- orthorhombic Ba₃HfTi₂O₉ [Amm2], nitrogen-on-oxygen substitution (NO) (next to 2 Ti), 5.56% N doping: r2SCAN lattice parameter a 12.11 angstrom, b lattice parameter 5.796 angstrom, c-axis lattice parameter 5.840 angstrom, average distance from the impurity site to the 2 nearest atoms 2.036 angstrom, relative change in mean atomic volume 0.631 %
- monoclinic Ti₅ZnGa₂ [C2/m], mercury-on-zinc substitution (HgZn), 1 of 4 replaced: r2SCAN lattice parameter a 5.676 angstrom, b lattice parameter 5.675 angstrom, c-axis lattice parameter 8.425 angstrom, average distance from the impurity site to the 12 nearest atoms 2.902 angstrom, relative change in mean atomic volume 1.138 %
- monoclinic InNbO₄, bismuth-on-indium substitution (BiIn), 1 of 4 replaced: HSE06 lattice parameter a 4.925 angstrom, b lattice parameter 5.817 angstrom, c-axis lattice parameter 5.194 angstrom, average distance from the impurity site to the 6 nearest atoms 2.316 angstrom, relative change in mean atomic volume 3.191 %
- tetragonal ordered Mg₂In₂.₅Ga₀.₅ [P4/mmm]: r2SCAN (remark: doubtful: the k-mesh, or the interpolation on it, may be too coarse) lattice parameter a 3.239 angstrom, c-axis lattice parameter 21.52 angstrom
- trigonal SrMoF₆ [P312], lutetium-on-strontium substitution (LuSr), 1 of 6 replaced: r2SCAN lattice parameter a 5.375 angstrom, c-axis lattice parameter 5.273 angstrom, average distance from the impurity site to the 6 nearest atoms 2.141 angstrom, relative change in mean atomic volume -2.168 %
- CaTi2N3 [Immm]: r2SCAN lattice parameter a 3.333 angstrom, b lattice parameter 4.159 angstrom, c-axis lattice parameter 10.31 angstrom, D_calc 4.132 g/cm³, average nearest-neighbour interatomic distance 2.084 angstrom, minimum atomic pair distance r_min 1.936 angstrom
- V2AlC, (11-20) film, about 7 Å thick (on the ordered crystal's own axes): PBEsol lattice parameter a 4.981 angstrom, b lattice parameter 6.740 angstrom, average nearest-neighbour interatomic distance 2.112 angstrom, distance between the outermost atomic planes 5.843 angstrom
- rutile RuO₂: r2SCAN lattice parameter a 4.480 angstrom, c-axis lattice parameter 3.106 angstrom; vs observed: a = 4.51, c = 3.11 Å (tetragonal)
- trigonal Fe₆Co₅Pt [P3̄m1], ruthenium-on-iron substitution (RuFe) (next to 8 Co and 6 Fe), 1 of 18 replaced: r2SCAN lattice parameter a 4.080 angstrom, c-axis lattice parameter 10.01 angstrom, average distance from the impurity site to the 14 nearest atoms 2.668 angstrom, relative change in mean atomic volume 0.681 %
- Ta2W3 [P4/mmm], Ti substituting for W (site 3 of 4), 1 in 24: r2SCAN lattice parameter a 3.212 angstrom, c-axis lattice parameter 16.09 angstrom, average distance from the impurity site to the 14 nearest atoms 2.964 angstrom, relative change in mean atomic volume 0.078 %
- monoclinic VSnS₂Se₂ [Cm], nitrogen-on-selenium substitution (N_Se) (next to 1 Sn and 2 V), 1 of 12 replaced: r²SCAN+D3(BJ) lattice parameter a 13.32 angstrom, b lattice parameter 3.552 angstrom, c-axis lattice parameter 6.391 angstrom, average distance from the impurity site to the 3 nearest atoms 2.123 angstrom, relative change in mean atomic volume -0.443 %
- orthorhombic CrPd₃ [Fmmm]: r2SCAN lattice parameter a 5.491 angstrom, b lattice parameter 5.503 angstrom, c-axis lattice parameter 15.62 angstrom
- Pb2VO2F5 [P-1], Sr substituting for Pb (site 1 of 2), 1 in 8: HSE06 lattice parameter a 5.889 angstrom, b lattice parameter 7.331 angstrom, c-axis lattice parameter 8.208 angstrom, average distance from the impurity site to the 8 nearest atoms 2.550 angstrom, relative change in mean atomic volume -0.585 %
- tetragonal Ta₃Mo₄ [I4/mmm]: r2SCAN lattice parameter a 3.206 angstrom, c-axis lattice parameter 22.54 angstrom, D_calc 13.29 g/cm³, average nearest-neighbour interatomic distance 2.756 angstrom, minimum atomic pair distance r_min 2.718 angstrom
- orthorhombic Ba₃PAs [Cmmm], germanium-on-arsenic substitution (GeAs) (4-fold site), 1 of 6 replaced: r2SCAN lattice parameter a 10.81 angstrom, b lattice parameter 15.96 angstrom, c-axis lattice parameter 4.542 angstrom, average distance from the impurity site to the 4 nearest atoms 3.303 angstrom, relative change in mean atomic volume 0.361 %
- tetragonal ordered Hf₀.₂₅Zr₀.₇₅O₂ [P4̄m2]: r2SCAN lattice parameter a 3.592 angstrom, c-axis lattice parameter 10.43 angstrom
- Mg2Ni3Si [R-3m]: r2SCAN lattice parameter a 4.947 angstrom, c-axis lattice parameter 10.98 angstrom; vs observed: a = 5.004, c = 11.089 Å
- cubic WO₃ [Pm3̄m], silver-on-tungsten substitution (AgW), 1 of 8 replaced: r2SCAN lattice parameter a 3.821 angstrom, average distance from the impurity site to the 6 nearest atoms 1.981 angstrom, relative change in mean atomic volume 1.030 %
- TiAl [Pmma]: r2SCAN lattice parameter a 5.833 angstrom, b lattice parameter 3.895 angstrom, c-axis lattice parameter 5.720 angstrom, D_calc 3.826 g/cm³, average nearest-neighbour interatomic distance 2.806 angstrom, minimum atomic pair distance r_min 2.797 angstrom; vs observed: TiAl (P4/mmm): density = 3.91 g/cm³
- rhombohedral Li₇TaO₆ [R3]: r2SCAN lattice parameter a 5.516 angstrom, c-axis lattice parameter 14.57 angstrom
- orthorhombic Nb₄Cu₃ [Cmmm], cobalt-on-copper substitution (CoCu), 1 of 12 replaced: r2SCAN lattice parameter a 4.947 angstrom, b lattice parameter 8.543 angstrom, c-axis lattice parameter 5.012 angstrom, average distance from the impurity site to the 4 nearest atoms 2.462 angstrom, relative change in mean atomic volume -0.446 %
- cubic Cu₃AsS₄ [P4̄3m], chlorine-on-sulfur substitution (ClS), 1 of 16 replaced: r2SCAN lattice parameter a 5.279 angstrom, average distance from the impurity site to the 4 nearest atoms 2.540 angstrom, relative change in mean atomic volume 1.254 %
- orthorhombic PtNi₂Cu₅ [Pbam]: r2SCAN lattice parameter a 5.106 angstrom, b lattice parameter 10.19 angstrom, c-axis lattice parameter 3.597 angstrom
- BaSrZn2 [R3m]: r2SCAN lattice parameter a 4.594 angstrom, c-axis lattice parameter 24.40 angstrom